First-principles data

Q: What does r²SCAN give for Ba3TaTi2O9 (P4/mmm) ((001) in-plane biaxial strain of -2%)?
A: The average volume per atom is 13 Å³ per atom.

Experimentally, SiC (4H, P63mc) has a hole mass of 1 m_e (300 K).
Q: What does GGA-PBE give for 21R-SiC (R3m)?
A: The orientationally averaged effective hole mass (harmonic average) is 0.642 m₀.

Q: What does HSE06@PBE give for calcio-olivine (Ca2SiO4) ((010) in-plane biaxial strain of +2.4%)?
A: The calculated bandgap is 5.9 eV.

Q: What does PET-OMat-S (machine-learned potential) give for NbVMoO8 (Cm) (uniaxial strain ∥ [001]: +1%)?
A: The total energy per atom referenced to zero strain is 0.279 meV/atom and the σ (uniaxial, tension positive) is 0.645 GPa.

As measured, SrTiO3 (Pm-3m) has a volume of 11.85 Å³/atom (diffraction).
Q: What does revTPSS give for cubic SrTiO3 (Pm-3m)?
A: The average volume per atom is 12 Å³ per atom.

Q: What does r²SCAN give for CaSrPt2O6 (P-6m2)?
A: The average volume per atom is 14 Å³ per atom.

Task: estimate the GFN1-xTB (tight binding) result for In4P2AsSb (P-4m2) ((001)-plane biaxial strain: +1.5%, cell clamped out of plane).
Answer: total energy per atom referenced to zero strain 4.867 meV/atom and average in-plane stress (tensile positive) 1.751 GPa

Q: What does GGA-PBEsol give for Hf2CuAl3 (Cm)?
A: The average volume per atom is 17 Å³ per atom.

In the lab, BaCl2 (Pnma) shows a density of 3.888 g/cm³ (orthorhombic C23) and a = 7.865, b = 4.731, c = 9.421 Å (quoted from Brackett et al., on the paper's own axes).
Task: estimate the PBE+D3(BJ) result for orthorhombic BaCl2 (Pnma).
Answer: density 3.981 g/cm^3, ⟨dNN⟩ 3.103 Å, lattice parameter a 7.828 Å, unit-cell parameter b 4.718 Å, c-axis length 9.408 Å and shortest Ba nearest-neighbor distance 3.055 Å

Experimentally, BaTiO3 (P4mm) at ambient pressure has a = 3.996, c = 4.029 Å (powder XRD) and a density of 5.9 g/cm³ (single crystal, given as specific gravity).
Q: What does GGA-PBE give for tetragonal BaTiO3 (P4mm) (at p = 5 GPa)?
A: The lattice parameter a is 3.978 Å, the c-axis length is 4.073 Å, the density is 6.007 g/cm^3, the ⟨dNN⟩ is 2.095 Å, the shortest bond length from Ba to its first coordination sphere is 2.795 Å and the longest Ba–neighbour distance in the first coordination sphere is 2.899 Å.

Q: What does PET-MAD-S 1.6 (machine-learned potential) give for CoZnAsBr (R3m) (+1.2% biaxial strain in the (0001) plane)?
A: The average volume per atom is 21 Å³ per atom.

Q: What does GGA-PBEsol give for LiAsSe2 (C2/m) (initially C2/m)?
A: The shortest Li nearest-neighbor distance is 2.705 Å.

Q: What does GGA-PBEsol give for Ni6GeSi5 (Pmm2)?
A: The longest Si–neighbour distance in the first coordination sphere is 2.710 Å.

Task: estimate the GGA-PBE result for KScRu2O6 (Amm2).
Answer: density 5.197 g/cm^3, ⟨dNN⟩ 2.038 Å, lattice parameter a 7.668 Å, unit-cell parameter b 5.537 Å, c-axis length 5.752 Å and mean Ru-site bond distance (CN = 6) 1.990 Å

Task: estimate the GGA-PBE result for K2SeBr6 (Fm-3m) (uniaxial strain ∥ [111]: +1%) (remark: doubtful).
Answer: conduction-band effective mass 0.39 m₀

As measured, Cr2Te3 (P-31c) has a volume of 24.27 Å³/atom (diffraction).
Q: What does GGA-PBEsol give for Cr2Te3 (R-3)?
A: The average volume per atom is 24 Å³ per atom.

Task: estimate the GGA-PBEsol result for delafossite AgCrO2 (R-3m).
Answer: total magnetic moment per atom 0.6 μB per atom

Task: estimate the rev-vdW-DF2 result for TaSi2C3 (Imm2).
Answer: average volume per atom 12 Å³ per atom

Task: estimate the PET-OMat-S (machine-learned potential) result for ordered Si0.5Ge0.5 (I-4m2).
Answer: wavenumber of the lowest-lying optical phonon at the Brillouin zone centre (negative if imaginary) 125.0 1/cm

Experiment gives unstrained ZnS (phase not stated) a hole mass of 0.59 m_e.
Task: estimate the GLLB-SC result for 8H-ZnS (P63mc) (+1% biaxial strain in the (0001) plane).
Answer: orientationally averaged effective hole mass (harmonic average) 0.449 m₀

Q: What does PW91 give for NiAuIn (P63/mmc)?
A: The calculated bandgap is 0.0 eV.

Task: estimate the r²SCAN result for In2BiF (P4/nmm).
Answer: calculated bandgap 0.0 eV

When TiGa3 (I4/mmm) is measured, the volume is 15.67 Å³/atom (diffraction).
Q: What does PET-OMat-S (machine-learned potential) give for D022-TiGa3?
A: The average volume per atom is 16 Å³ per atom.

Task: estimate the r²SCAN result for a sheet of BiSbI6 (+1.6% biaxial strain in its plane).
Answer: wavenumber of the lowest-lying optical phonon at the Brillouin zone centre (negative if imaginary) 28.30 1/cm